1. InGaS2 in R3m: r²SCAN+rVV10 theoretical lowest direct bandgap 1.454 eV
2. Sn₂SiGeO₈ in Immm, #71: MACE-MPA-0 (machine-learned potential) lowest zone-centre optic mode frequency (negative when imaginary) 103.1 cm-1
3. Ti3CN2 in Immm, +2.4% biaxial strain in the (010) plane: DFT (PBEsol) N(E) within ~0.2 eV of EF 0.369 states/eV per atom, energy relative to the unstrained structure 21.29 meV atom⁻¹, half-trace of the in-plane stress tensor (compression negative) 14.19 GPa
4. coloradoite (HgTe): r²SCAN+D4 (remark: doubtful: it includes the strain energy of another functional's geometry) E − E(P3121) -25.55 meV atom⁻¹
5. HfSi5N8 in F-43m: GFN1-xTB (tight binding) (remark: without LO-TO splitting) maximum zone-center phonon frequency (no LO-TO splitting) 889 cm-1
6. Cu2O in Pn-3m: r²SCAN+D3(BJ) volume per atom 12.8 Å^3/atom; vs experiment: volume = 12.97 Å³/atom (diffraction)
7. ferroelectric LiTaO3 in R3c, -1.5% uniaxial strain along [11-20]: DFT (PBE) lowest zone-centre optic mode frequency (negative when imaginary) 136.4 cm-1
8. rutile MnF2 in P42/mnm: AM05 (remark: not the ground state) maximum atom-resolved spin moment 4.666 μ_B; vs experiment: ordered moment = 5 μB (rutile, for Mn)
9. GaAl₂Sb₃ in Cc, #9: DFT (PBEsol) (remark: doubtful) average electron effective mass 0.15 m_e
10. InPS4 in I-4, at 3 GPa: DFT (PBE) average electron effective mass 0.35 m_e
11. IrCoAl₂ in P4/mmm, #123: DFT (r2SCAN) N(E) within ~0.2 eV of EF 0.217 states/eV per atom, average Fermi velocity 6.229 10⁵ m/s, spin polarization around the Fermi energy 42.34 %, maximum atom-resolved spin moment 0.621 μ_B
12. Ga₂TeSe, 2D form, +1% in-plane biaxial strain: DFT (r2SCAN) (remark: doubtful) VBM depth below vacuum 5.95 eV
13. Cr₄OS₃Cl₄ in Pmm2, #25: DFT (PBE) (remark: doubtful: it includes the strain energy of another functional's geometry) formation energy from the elements -1.11 eV/atom
14. SnSiO₄ in C222₁, #20: PET-OMat-S (machine-learned potential) volume per atom 17.4 Å^3/atom
15. CoMg₃O₄ in Pm, #6: DFT-LDA magnetization M 0.00 μB per atom
16. Ga₃AlN₄ in Pm, #6, -3% (001) biaxial strain: RPBE average electron effective mass 0.23 m_e
17. BaFe₂PAs in I4mm, #107, +3.6% axial strain along [110] at fixed cross-section: LAK N(E) within ~0.2 eV of EF 0.571 states/eV per atom
18. MgCd2Zn3O6 in Cm: DFT-LDA harmonic average of the effective mass of holes over crystal directions 0.316 m_e
19. cubic PbHfO₃ in Pm-3m, #221: CHGNet 0.3.0 (machine-learned potential) volume per atom 14.3 Å^3/atom; vs experiment: PbHfO3 (Pbam): volume = 13.97 Å³/atom (diffraction)
20. Al₆PAs₅ in P3m1, #156: DFT (PBEsol) average electron effective mass 0.32 m_e
21. NbWSe₂Te₂ in P3m1, #156: DFT (PBE) (remark: doubtful) N(E) within ~0.4 eV of EF 0.476 states/eV per atom
22. Si₅C₇ in Cm, #8, -1% (010) biaxial strain: DFT (r2SCAN) unit-cell edge length a 12.57 Å, length of lattice vector b 2.773 Å, lattice constant c 7.212 Å, crystal density 3.015 g/cm3, mean nearest-neighbour distance 1.700 Å, shortest Si nearest-neighbour distance 1.783 Å
23. ZrO2 in P42/nmc: DFT (PBEsol) (remark: doubtful) harmonic average of the effective mass of holes over crystal directions 1.562 m_e
24. HfTi2VN4 in P2/m: DFT (PBE) magnetization M 0.11 μB per atom